zircon-type LuVO₄, (001) in-plane biaxial strain of +3%, no out-of-plane cell relaxation by GGA-PBEsol => hole effective mass (harmonic mean over directions) 4.778 m_0, strain energy per atom 19.20 meV atom⁻¹, average of the two in-plane principal stresses (tension taken as positive) 7.762 GPa
Pd4FeNi4 [I4/mmm] by SevenNet-0 (machine-learned potential) => stiffness matrix element C44 84.73 GPa, polycrystalline Poisson's ratio ν (Hill average) 0.380, longitudinal wave speed cL in a polycrystal 4.697 km/s, transverse wave speed cT in a polycrystalline solid 2.069 km/s, θD from elastic constants 295.4 K
Ca₂CdH₆ [#139] by GGA-PBEsol => average volume per atom 10.9 Å3/atom
C4H12I4N2 [P-1], at 4 GPa by r²SCAN (remark: without LO-TO splitting) => ω_max(Γ) 3244 cm-1
CoGa₂Al₆ [#189] by GGA-PBEsol => stiffness matrix element C33 97.79 GPa, stiffness matrix element C44 44.50 GPa, polycrystalline Poisson's ratio ν (Hill average) 0.284, longitudinal wave speed cL in a polycrystal 5.898 km/s, transverse wave speed cT in a polycrystalline solid 3.238 km/s, θD from elastic constants 430.2 K
Au₂AgIn [#139], same cell size and shape as Au₂CuIn by HSE06 => calculated band gap Eg 0.00 eV
C₈H₆N₂O₂Te₄ [#2] by r²SCAN+D4 => average volume per atom 14.7 Å3/atom
GeO₂ [#12], uniaxial strain ∥ [001]: -0.5% by HSE06 => calculated band gap Eg 5.61 eV; vs lab value: unstrained GeO2 (amorphous): optical gap 5.63 eV
Rb₃NbSe₂Te₂ [#42] by optB88-vdW => hole effective mass (harmonic mean over directions) 0.886 m_0
MgSiN2 [Cm], on the lattice of MgGeN2 by r²SCAN => me* 0.30 m_0
Y₂Si₂O₇ [#227] by BLYP => me* 0.38 m_0
Ca₂TeF₂ [#164] by TASK => calculated direct band gap 3.596 eV
Cr₂Ir [#63], under biaxial strain of -3% in the (001) plane by mBEEF (remark: doubtful: the average over energy may be far from the value at the Fermi level itself, and can even change the other way) => density of states N(E) averaged over approximately EF ± 0.2 eV 1.152 states/eV per atom
PbCd3SSe3 [P3m1] by HSE06 => calculated band gap Eg 1.86 eV
La₂Cu₂Cd [#71] by PET-OMat-S (machine-learned potential) => average volume per atom 23.9 Å3/atom
In₂Si₂O₇ [#12], under biaxial strain of -4.5% in the (010) plane by DD-RSH-CAM => calculated band gap Eg 6.63 eV
NaCrHfO₄ [#26] by r²SCAN => magnetic moment per atom 0.43 μB/atom
AlVO₄ [#63] by G0W0+BSE => EB of the lowest-lying direct exciton 1.222 eV, optical gap (lowest bright exciton) 4.276 eV, n(589 nm) with excitonic effects 2.059
Hg8S3Se4Te [P4/mmm] by LDA (remark: doubtful: it includes the strain energy of another functional's geometry) => formation energy per atom -0.12 eV per atom
CsBiSSe [#160] by HSE06 => calculated direct band gap 2.228 eV, hole effective mass (harmonic mean over directions) 0.750 m_0
C₄H₁₂Ag₂N₄O₈Pt [#14], at p = 1.5 GPa by rVV10 => average volume per atom 9.7 Å3/atom; vs lab value: C4H12Ag2N4O8Pt (P21/c) at ambient pressure: volume 10.39 Å³/atom (120 K, diffraction)
TaWCN [#156] by PET-MAD-S 1.6 (machine-learned potential) (remark: doubtful: it relaxed to a cell whose proportions differ from the given one's by over 8%) => average volume per atom 10.8 Å3/atom
P₄SO₆ [#14], at p = 1 GPa by r²SCAN+D3(BJ) => length of lattice vector a 8.062 Å, cell parameter along the b axis 8.867 Å, c-axis lattice parameter 9.209 Å, volumetric mass density 2.542 g cm⁻³, avg. NN distance rNN 1.646 Å, shortest P–neighbor distance in the first coordination shell 1.592 Å
Hf2SiGeO8 [Cmmm] by GGA-PBEsol => average volume per atom 10.5 Å3/atom
LuCuO₂ [#166] by GGA-PBEsol => stiffness matrix element C33 319.0 GPa, stiffness matrix element C44 13.88 GPa, polycrystalline Poisson's ratio ν (Hill average) 0.373
NiAgCu₂In₂ [#156] by HSE06 => calculated band gap Eg 0.00 eV
Ti₆O [#162] by GFN1-xTB (tight binding) => average volume per atom 15.8 Å3/atom; vs lab value: volume 15.43 Å³/atom (diffraction)
InAl₇As₇P [#8], under biaxial strain of +3% in the (100) plane by HSE06 => calculated direct band gap 2.034 eV
ZrMoS₄ [#12] by rev-vdW-DF2 => calculated band gap Eg 0.00 eV
CrMoN₂ [#164] by PET-OMat-S (machine-learned potential) => lowest q = 0 optical phonon frequency ν_opt (minus sign if imaginary) -31.78 cm-1
Cr₂TiTe₂Se₂ [#8], uniaxial strain ∥ [100]: -1.5% by SOGGA11 => density of states N(E) averaged over approximately EF ± 0.2 eV 0.617 states/eV per atom, spin polarization P close to the Fermi level 42.49 %, largest atomic spin magnetic moment 3.084 μ_B
C₂H₆Zn [#14] by LDA => calculated band gap Eg 4.12 eV